First-principles data

1. Sr2TiSnO6 (P4mm): DFT-LDA calculated VBM–CBM gap 3.11 eV
2. MnP-type FeAs, at 20 GPa: r2SCAN meta-GGA maximum local spin moment 1.403 μ_B; vs lab value: FeAs (orthorhombic MnP-type, Pnma) at ambient pressure: ordered moment = 0.5 μB (powder, for Fe, 12 K, neutron diffraction)
3. rutile-type ZrO2 (P42/mnm): HSE06@PBE calculated VBM–CBM gap 5.50 eV; vs lab value: ZrO2 (phase not stated): band gap = 5.8 eV (gate oxide)
4. Sb (Im-3m): PBE+D3(BJ) average DOS within approximately ±0.2 eV of the Fermi level 0.603 states/eV per atom, average electron speed at the Fermi level 14.64 10⁵ m/s, energy per atom referenced to the R$\bar{3}$m structure 169.3 meV atom⁻¹
5. WSeTe (P$\bar{3}$m1): HSE06 hybrid DFT calculated smallest direct gap 1.746 eV
6. ordered Cs$_{0.5}$Rb$_{0.5}$GeI$_{3}$ (P4/mmm), at 2 GPa: PET-MAD-S 1.6 (machine-learned potential) V/N 38.1 Å³ per atom
7. ordered In$_{0.75}$Ga$_{0.25}$Te$_{0.5}$Se$_{0.5}$, ultrathin sheet, +2% uniaxial strain in its plane, at right angles to a shortest lattice vector: DFT (PBEsol) m$_{e}$* 0.17 m_e
8. cubic WO$_{3}$, -3% uniaxial strain along [111]: PBE0@PBE calculated smallest direct gap 3.660 eV; vs lab value: unstrained WO3 (P21/c): smallest direct gap = 3.5 eV (direct optical gap, photoelectrochemical)
9. TiSiO$_{4}$ (Pmma), on the lattice of SnSiO4: DFT (PBE) (remark: doubtful) m$_{e}$* 1.48 m_e
10. GaAl2N3 (Cmc21), +4.5% shear strain between [010] and [100]: DFT (PBEsol) m$_{e}$* 0.28 m_e
11. ordered Sb$_{2}$Te$_{1.5}$Se$_{1.5}$ (Cm), -2.25% biaxial strain in the (001) plane, other dimensions held: DFT-LDA ⟨σ$_{∥}$⟩ (tension positive) -2.772 GPa
12. ordered SnZr$_{0.5}$Ti$_{0.5}$O$_{3}$ (I4mm): DFT (PBE) (remark: doubtful) m$_{e}$* 1.07 m_e
13. Ir$_{2}$Cu$_{3}$Al$_{3}$ (C2/m): DFT (PBEsol) average DOS within approximately ±0.2 eV of the Fermi level 0.301 states/eV per atom
14. Zr$_{2}$Nb$_{2}$MoC$_{5}$ (R$\bar{3}$m): DFT (PBE) V/N 11.7 Å³ per atom
15. Sn3Ge2 (P4/mbm): r2SCAN meta-GGA average DOS within approximately ±0.2 eV of the Fermi level 0.433 states/eV per atom
16. ordered In$_{0.5}$Ga$_{0.5}$P$_{0.5}$As$_{0.5}$ (P3m1), -2.4% biaxial strain in the (0001) plane, other dimensions held: DFT (PBEsol) frequency of the lowest Γ-point optical mode (negative values denote imaginary frequencies) 40.68 cm⁻¹
17. GeSi5N8 (Pm), -4.5% biaxial strain in the (001) plane: DFT (PBE) m$_{e}$* 0.79 m_e
18. CoSi$_{2}$ (Fm$\bar{3}$m), on the lattice of RuSi2: DFT (PBEsol) magnetization M 0.00 μB per atom
19. MoO$_{3}$ (Cmcm), +3% biaxial strain in the (010) plane, other dimensions held: rev-vdW-DF2 (remark: doubtful: the gap is so narrow that the bands may be crossed or inverted) calculated VBM–CBM gap 0.02 eV; vs lab value: unstrained MoO3 (Pnma): optical gap = 3.05 eV (approximate)
20. KLaHf$_{2}$O$_{6}$ (Amm2): DFT (PBE) calculated VBM–CBM gap 3.50 eV
21. Mg3PdCu8 (P-4m2), +6.75% shear strain between [100] and [001]: EAM (force field) E$_{strain}$ 9.462 meV atom⁻¹, shearing stress (τ) 3.030 GPa
22. GaAlO$_{3}$ (Cm): r2SCAN meta-GGA V/N 10.0 Å³ per atom
23. 4H-Ge (P6$_{3}$/mmc): DFT-LDA elastic stiffness c44 39.20 GPa
24. tetragonal Co2GdKO6 (#123): DFT (PBEsol) average DOS within approximately ±0.2 eV of the Fermi level 0.701 states/eV per atom, spin polarization P close to the Fermi level -56.39 %, maximum local spin moment 6.786 μ_B
25. CsKHfF$_{6}$ (P3m1): DFT-LDA calculated VBM–CBM gap 7.04 eV
26. KYPt$_{2}$P$_{2}$ (Pmm2): PET-MAD-S 1.6 (machine-learned potential) (remark: without LO-TO splitting) top zone-centre optical mode 358 cm⁻¹
27. ordered Sn$_{0.5}$Ge$_{0.25}$Si$_{0.25}$O$_{2}$ (I$\bar{4}$): MACE-MPA-0+D3(BJ) (machine-learned potential) V/N 10.2 Å³ per atom
28. TaVN$_{2}$ (P4/mmm): DFT (PBEsol) V/N 9.6 Å³ per atom
29. ordered In$_{0.5}$Ga$_{0.5}$S$_{0.25}$Se$_{0.75}$ (P3m1), at 0.5 GPa: HSE06@PBE calculated smallest direct gap 1.310 eV
30. A15 V$_{3}$Pt (Pm$\bar{3}$n), +2% uniaxial strain along [001]: PET-OMat-S (machine-learned potential) V/N 14.1 Å³ per atom; vs lab value: unstrained V3Pt (Pm-3n): volume = 13.95 Å³/atom (diffraction)
31. alpha-rhombohedral B, +1.5% uniaxial strain along [1-100]: r2SCAN meta-GGA unit-cell parameter a 4.951 Å, lattice parameter c 12.51 Å, mass per unit volume 2.456 g/cc, mean NN distance 1.722 Å, shortest center-to-vertex distance in the B coordination polyhedron 1.669 Å, longest B–X distance (X = first-shell neighbor) 2.054 Å; vs lab value: unstrained B (α-rhombohedral, R-3m): a = 4.91, c = 12.57 Å; unstrained B (β-rhombohedral, R-3m): density = 2340 kg/m³
32. FeCoB$_{2}$ (I$\bar{4}$m2): SevenNet-l3i5 (machine-learned potential) VRH shear modulus G 91.58 GPa, isotropic Young's modulus in the Voigt–Reuss–Hill (VRH) scheme 241.9 GPa, elastic stiffness c11 319.7 GPa, elastic stiffness c12 199.5 GPa, elastic stiffness c13 171.4 GPa, elastic stiffness c33 305.8 GPa